DFT results

With PET-OMAD-S (machine-learned potential), we obtain for RuMoV2 (Fm-3m) a cell volume per atom of 13 Å3/atom.
Calculations on SnIn5Ni6 (R32) with r²SCAN yield a cell volume per atom of 17 Å3/atom.
Calculations on Sn2CdSrO6 (R3) with MACE-MPA-0 (machine-learned potential) (remark: without LO-TO splitting) yield a maximum zone-center phonon frequency (no LO-TO splitting) of 681 cm⁻¹.
Calculations on AlW (P4/mmm) with HSE06 yield a cell volume per atom of 15 Å3/atom.
Calculations on cubic spinel cadmium indium oxide (+1.2% biaxial strain in the (111) plane) with HSE06 yield a cell volume per atom of 14 Å3/atom. In experiments on unstrained CdIn2O4 (Fd-3m), the volume is 13.75 Å³/atom (diffraction).
With HSE06, we obtain for Al4Pd3CuZr4 (P2/m) a net magnetic moment μ of 0.4 μB/atom.
Calculations on W2Nb3TaC3 (P3m1) with LDA (remark: doubtful: it includes the strain energy of another functional's geometry) yield a ΔHf of -0.4 eV/atom.
With r²SCAN+D4, we obtain for AuKCsP (P21/m) (at 2 GPa) a calculated Eg^dir of 1.012 eV.
Calculations on IrPt5Ni3 (P31m) with PBEsol+DMFT yield a calculated VBM–CBM gap of 0.0 eV.
Calculations on Pt2Ir2Ca4C3N (Fmmm) with SG4 yield a ΔHf of -0.3 eV/atom.
Calculations on PdRb2SeS (C2/m) with r²SCAN yield a ΔHf of -1.1 eV/atom.
With r²SCAN, we obtain for BeZn3Te4 (I-42m) (+2% biaxial strain in the (001) plane, other dimensions held) a static εr of 11.
Calculations on Cu3Ba2O5 (Cmmm) with vdW-DF-cx yield a ΔHf of -1.6 eV/atom.
Calculations on AlInLi2Se2S2 (C2) with DD-PBE0 yield a calculated VBM–CBM gap of 4.0 eV.
With r²SCAN, we obtain for LaSrO4 (Cm) (+0.75% biaxial strain in the (100) plane) (remark: doubtful: the average over energy may be far from the value at the Fermi level itself, and can even change the other way) an electronic DOS in a window of about ±0.2 eV centered on the Fermi energy of 1.159 states/eV per atom.
With PBEsol, we obtain for Cr5S4 (I4/m) (remark: not the ground state; without LO-TO splitting) a maximum zone-center phonon frequency (no LO-TO splitting) of 453 cm⁻¹.